MACE-MPA-0 (machine-learned potential) gives ScZn₃InO₆ in R3m a lowest optical phonon at the zone centre (negative if imaginary) of 53.59 cm⁻¹.

MACE-MPA-0+D3(BJ) (machine-learned potential) gives Sb2SSeTe in P21/m a lowest optical phonon at the zone centre (negative if imaginary) of 49.93 cm⁻¹.

PET-OMAD-S (machine-learned potential) predicts that MoNi in Pmma has a lowest optical phonon at the zone centre (negative if imaginary) of 75.93 cm⁻¹.

PET-OMat-S (machine-learned potential) gives Y₂Si in R3̄m a lowest optical phonon at the zone centre (negative if imaginary) of 127.0 cm⁻¹.

hybrid DFT (HSE06) predicts that Sr₂H₃Br in P3̄m1 (lattice fixed to that of Ba₂H₃Br) has a lowest optical phonon at the zone centre (negative if imaginary) of 38.96 cm⁻¹.

DFT (PBEsol) gives Pt₃Ni₂Ag in P4/mmm a lowest optical phonon at the zone centre (negative if imaginary) of 61.75 cm⁻¹.

DFT (PBEsol) gives Mo₂Cr₃Fe in R3̄m a lowest optical phonon at the zone centre (negative if imaginary) of 131.0 cm⁻¹.

In the lab, Na2SO4 (orthorhombic, Fddd) shows a refractive index of 1.484. In the lab, Na2SO4 (thenardite, Fddd) shows a size of the birefringence of 0.015 (single crystal, at 589 nm). DFT (PBEsol) gives disodium sulfate in I4̄2m a lowest optical phonon at the zone centre (negative if imaginary) of 82.34 cm⁻¹, a mean electronic relative permittivity of 1.983, a long-wavelength refractive index (mean over directions) of 1.408 and a birefringence (extraordinary less ordinary index) of 0.003.

HISS gives GeSi₅C₂ in Pmm2 a lowest optical phonon at the zone centre (negative if imaginary) of 114.6 cm⁻¹.

HISS gives LaSbO4 in I41/a a lowest optical phonon at the zone centre (negative if imaginary) of 94.02 cm⁻¹.

MACE-MPA-0 (machine-learned potential) gives PbCd3TeSSe2 in Cm a lowest optical phonon at the zone centre (negative if imaginary) of 36.04 cm⁻¹.

DFT-LDA gives Bi₂OS₂ in P4/nmm a lowest optical phonon at the zone centre (negative if imaginary) of 24.68 cm⁻¹.

DFT (r2SCAN) predicts that Pb₄S₂SeTe in Cm has a lowest optical phonon at the zone centre (negative if imaginary) of -28.53 cm⁻¹.

hybrid DFT (HSE06) gives NbVPd2 in P4/mmm a lowest optical phonon at the zone centre (negative if imaginary) of 114.7 cm⁻¹.

r2SCAN+D3(BJ) predicts that stibnite-type bismuth sulphide has a lowest optical phonon at the zone centre (negative if imaginary) of 18.73 cm⁻¹.

DFT (PBEsol) gives CsNa4Cl5 in Immm a lowest optical phonon at the zone centre (negative if imaginary) of -53.72 cm⁻¹, a mean electronic relative permittivity of 2.564 and a long-wavelength refractive index (mean over directions) of 1.601.

As measured, CuBiS2 (Pnma) at ambient pressure has a thermal conductivity of 0.5 W/(m K) (300 K). DFT (PBEsol) gives CuBiS₂ in Pnma (at p = 1.5 GPa) a lowest optical phonon at the zone centre (negative if imaginary) of 24.42 cm⁻¹, a mean lattice thermal conductivity at 300 K of 2.930 W/(m K) and a mean lattice thermal conductivity at 300 K with a single isotope of each element of 2.937 W/(m K).

SevenNet-0 (machine-learned potential) gives CaNiC in P4₂/mmc a lowest optical phonon at the zone centre (negative if imaginary) of 96.17 cm⁻¹.

MACE-MPA-0 (machine-learned potential) predicts that Pt4Ag in I4/m (on the lattice of Pt4Cu) has a lowest optical phonon at the zone centre (negative if imaginary) of 104.0 cm⁻¹.

PET-OMat-S (machine-learned potential) predicts that SnGe₂SiO₈ in C2/m has a lowest optical phonon at the zone centre (negative if imaginary) of 149.7 cm⁻¹, a mean lattice thermal conductivity at 300 K of 11.98 W/(m K) and a mean lattice thermal conductivity at 300 K with a single isotope of each element of 12.24 W/(m K).

DFT (PBEsol) predicts that Ba₂AgCuSb₂ in P6̄m2 has a lowest optical phonon at the zone centre (negative if imaginary) of 57.33 cm⁻¹.

DFT (PBEsol) gives Au₄In₃ in I4/mmm a lowest optical phonon at the zone centre (negative if imaginary) of 13.11 cm⁻¹.

MEAM (force field) gives CrMn2Ni in P4/mmm (+1.5% uniaxial strain along [100], other dimensions held) a lowest optical phonon at the zone centre (negative if imaginary) of 166.0 cm⁻¹.

DFT (PBEsol) predicts that TaW₃Mo₄ in Pmmm (+1.5% (100) biaxial strain, out-of-plane dimension fixed) has a lowest optical phonon at the zone centre (negative if imaginary) of 95.54 cm⁻¹.